Task: estimate the GFN1-xTB (tight binding) result for In4GaP4As (I-4m2).
Answer: shear modulus (Hill average) 24.61 GPa, Young's modulus (Hill average) 65.73 GPa, elastic constant C11 104.7 GPa, elastic constant C12 38.86 GPa, elastic constant C13 55.36 GPa and elastic constant C33 91.34 GPa

Task: estimate the r²SCAN result for MnS (Cmc2₁).
Answer: net moment 0.00 μB per atom

Task: estimate the HSE result for LaThN₂I (P2₁/m) (under 1 GPa pressure).
Answer: volume 25.5 Å³ per atom

Q: What does M11 give for Mg₃CdTe₄ (P4̄3m) (under 4 GPa pressure)?
A: The calculated smallest direct gap is 7.332 eV.
In the lab, Mg3CdTe4 (alloy, F-43m) shows a band gap of 2.8 eV (film).

Task: estimate the PET-MAD-S 1.6 (machine-learned potential) result for MgZn₃Y₂Si₄ (Fmmm).
Answer: shear modulus (Hill average) 39.30 GPa, Young's modulus (Hill average) 100.8 GPa, highest zone-centre vibration of the computed cell 469.5 cm⁻¹, Poisson's ratio (Hill average) 0.282, longitudinal speed of sound in a polycrystal 5.223 km/s and transverse speed of sound in a polycrystal 2.878 km/s

Task: estimate the r²SCAN+D3(BJ)-ATM result for TlAlPAs (R3m).
Answer: energy of formation -0.22 eV per atom

Task: estimate the GGA-PBEsol result for CmCo₂ (Fd3̄m) (remark: not the ground state).
Answer: density of states within about 0.2 eV of the Fermi level 1.302 states/eV per atom, spin polarisation near the Fermi level -24.72 %, shear modulus (Hill average) 33.16 GPa, Young's modulus (Hill average) 90.36 GPa, elastic constant C11 154.2 GPa and elastic constant C12 86.89 GPa

Task: estimate the r²SCAN+rVV10 result for TaWCSe₂ (P3m1).
Answer: density of states within about 0.2 eV of the Fermi level 0.370 states/eV per atom

Q: What does GGA-PBEsol give for CsRbLi₄BiSb (Pmm2)?
A: The energy of formation is -0.54 eV per atom.

Task: estimate the r²SCAN+rVV10 result for V4Rh4Ga2BiSb (I-4).
Answer: volume 17.2 Å³ per atom

Q: What does HISS give for Rh₃AgGa₂ (P2/m)?
A: The calculated band gap is 0.00 eV.

Task: estimate the revTPSS result for CaScSe₂ (P4/mmm).
Answer: volume 22.7 Å³ per atom

Q: What does GGA-PBEsol give for Y₂ZnGeO₆ (R3)?
A: The volume is 11.4 Å³ per atom.

Q: What does MS0 give for SrYRu2Ge2 (P4mm) (on the lattice of SrCaRu2Ge2)?
A: The calculated band gap is 0.00 eV.

Q: What does SCAN give for In₂GaTe₃ (P3̄m1)?
A: The density of states within about 0.2 eV of the Fermi level is 0.374 states/eV per atom.

Task: estimate the GGA-PBEsol result for LuCu₄In (F4̄3m) ((001)-plane biaxial strain: +3.6%).
Answer: volume 15.3 Å³ per atom